crystal; symmetry; case; functional; theoretical Eg (direct) [eV]; experiment
InGa₃Al₂N₆; Cm; +3% (010) biaxial strain; HSE06@PBE; 2.427; -
zinc-blende InP; F-43m; +2.4% uniaxial strain along [001]; rSCAN; 0.921; unstrained InP (sphalerite, F-43m): band gap = 1.35 eV (at Γ)
HfGeSi₂O₈; C2/m; -; HSE06@PBE; 5.205; -
wurtzite lithium chloride; -; -; PBE0@PBE; 7.959; LiCl (Fm-3m): optical gap = 8.6 eV (lowest absorption peak)
wurtzite silicon carbide; -; -0.75% (101̄0) biaxial strain; TPSS; 4.102; unstrained SiC (cubic, F-43m): smallest direct gap = 6.0 eV (300 K)
wurtzite aluminum arsenide; P6₃mc; -; GW (G₀W₀@PBE); 2.589; AlAs (zincblende, F-43m): smallest direct gap = 3.03 eV (300 K, excitonic gap, high impurity content, photoluminescence)
Zn4Se2STe; Pm; +1.5% biaxial strain in the (010) plane; PBEsol; 0.546; -
Mg₃P₂ (magnesium phosphide); P3̄m1; under biaxial strain of +1% in the (0001) plane, other dimensions fixed; PBE0@PBE; 3.046; unstrained Mg3P2 (Ia-3): band gap = 1.6 eV (approximate value)